| compound | symmetry | theory | formation energy [eV per atom] | measured |
|---|---|---|---|---|
| Tl$_{2}$SbF$_{5}$ | #63 | DFT-PBE | -2.09 | - |
| NaAgFeF$_{6}$ | #5 | r2SCAN+U | -2.26 | - |
| Cr$_{5}$O$_{8}$ | #12 | DFT-r2SCAN | -2.32 | - |
| dirubidium telluride | #189 | r2SCAN+rVV10 | -1.20 | - |
| rubidium iron tetrafluoride | #123 | DFT-r2SCAN | -2.81 | - |
| MnAg$_{9}$O$_{2}$ | #164 | DFT-r2SCAN | -0.48 | - |
| beta-tellurium(VI) oxide | - | DFT-PBE | -0.75 | formation enthalpy -352 kJ/mol |
| SrAlSbTe$_{4}$ | #4 | DFT-r2SCAN | -0.73 | - |
| orthorhombic perovskite strontium hafnium oxide | #62 | r2SCAN+rVV10 | -3.71 | formation enthalpy -1784 kJ/mol, or -3.697 eV/atom (298 K, Kubaschewski's thermochemical tables) |
| Ca$_{2}$PbIrO$_{6}$ | #4 | DFT-HSE06 | -1.71 | - |
| AcICl$_{3}$ | #2 | r2SCAN+rVV10 | -2.31 | - |
| BaVSi2O7 | I4/m | r2SCAN+U | -3.07 | - |
| Sr$_{2}$TaWO$_{6}$ | #87 | DFT-r2SCAN | -2.88 | - |
| In2Al5P7 | P3 | DFT-r2SCAN | -0.63 | - |
| MnAuCl5 | I4 | r2SCAN+U | -0.77 | - |
| Y$_{2}$Cu$_{3}$O$_{6}$ | #12 | DFT-r2SCAN | -2.06 | - |
| CsAgMgI4 | I222 | DFT-r2SCAN | -1.14 | - |
| MnF3 | R3 | r2SCAN+U | -2.66 | MnF3 (C2/c): formation enthalpy -1071.1 kJ/mol (298 K) |
| Cs$_{2}$MnCl$_{6}$ | #225 | r2SCAN+rVV10 | -1.86 | - |
| monoclinic PbCoO(PO4) | No. 15 | r2SCAN+U | -1.89 | - |
| NaOCN | Cm | DFT-r2SCAN | -1.04 | - |
| Cs2PbCl4 | I4/mmm | DFT-HSE06 | -1.75 | - |
| Na$_{3}$RhH$_{4}$ | #139 | PBE0 | -0.36 | - |
| carborundum | #44 | DFT-PBE | -0.12 | SiC (cubic, F-43m): formation enthalpy -66.9 kJ/mol (298 K) |